Simulation summary

Within GGA-PBE, Mo3WO12 (space group Pm, #6) (under +5.4% shear between [100] and [001]) is found to have a hole conductivity effective mass (directional harmonic mean) of 1.817 mₑ.
Cs2SiCl2F4 (space group I4/mmm, #139) ((110) plane strained biaxially by +0.5%) was studied in vdW-DF-C09, where its average electron effective mass equals 0.58 mₑ.
Within GGA-PBEsol, Ca2TiSnO6 (space group P4/mmm) is found to have a computed minimum vertical band gap of 2.448 eV.
TiSi2O6 (space group C222) (-2% biaxial strain in the (001) plane) was studied in PBE0, where its computed minimum vertical band gap equals 6.686 eV.
Al5GaP6 (space group Pm, #6) was studied in PET-OMAD-S (machine-learned potential), where its E_form equals -0.5 eV per atom.
Within HSE06@PBE, HgCdS2 (space group P3m1, #156) ((10-10) plane strained biaxially by +2.4%) is found to have a computed electronic band gap of 1.0 eV.
Within PET-OMat-S+D3(BJ) (machine-learned potential), α-aluminium trifluoride is found to have a cell volume per atom of 11 Å^3/atom. Measurements on AlF3 (R-3c) find a volume of 10.90 Å³/atom (diffraction).
Mn6LiP4 (space group R-3m, #166) was studied in GGA-PBE, where its cell volume per atom equals 12 Å^3/atom.
Within SevenNet-l3i5 (machine-learned potential), LuCsCl4 (space group R-3m, #166) is found to have a polycrystalline shear modulus in the Voigt-Reuss-Hill approximation of 7.35 GPa, a Hill Young's modulus EH of 19.85 GPa, an elastic modulus C11 of 35.04 GPa, an elastic modulus C12 of 28.19 GPa, an elastic modulus C13 of 12.97 GPa and an elastic modulus C33 of 27.62 GPa.
GeSi5 (space group I-4m2) (-2.25% biaxial strain in the (001) plane, other dimensions held) was studied in GFN1-xTB (tight binding), where its frequency of the lowest Γ-point optical mode (negative values denote imaginary frequencies) equals 87.27 1/cm.
Within GFN1-xTB (tight binding), R8 Ge (space group R-3) is found to have a cell volume per atom of 22 Å^3/atom. In experiments on Ge (Fd-3m), the volume is 22.64 Å³/atom (298 K, diffraction).
Al2CTe (space group R3m, #160) (under uniaxial strain of -3% in the [1-100] direction, other dimensions fixed) was studied in GGA-PBE, where its strain-induced change in total energy equals 9.358 meV/atom and its σ_uniaxial (tensile > 0) equals -4.787 GPa.
LaYPt4Ge4 (space group P4mm) was studied in GGA-PBE, where its computed electronic band gap equals 0.0 eV.
Within GGA-PBEsol, PdCo6 (space group C2/m, #12) ((001) plane strained biaxially by +2.4%) is found to have a DOS near EF (about ±0.2 eV) of 1.082 states/eV per atom, a spin polarisation of the electronic states near the Fermi level of -73.78 %, a maximum spin magnetic moment on a single atom of 1.728 μ_B and an average in-plane normal stress (+ tensile, − compressive) of 6.984 GPa.
Within PET-OMAD-S (machine-learned potential), HfTaAlC (space group P-3m1) (P-3m1 order with 17% unlike pairs) is found to have a cell volume per atom of 15 Å^3/atom.
Within PBE0@PBE, ZnCdSe2 (space group P-4m2, #115) is found to have a computed electronic band gap of 2.5 eV. Experiment gives ZnCdSe2 (alloy, F-43m) a band gap of 2.1 eV (experimental value quoted from Adachi's 2009 compilation).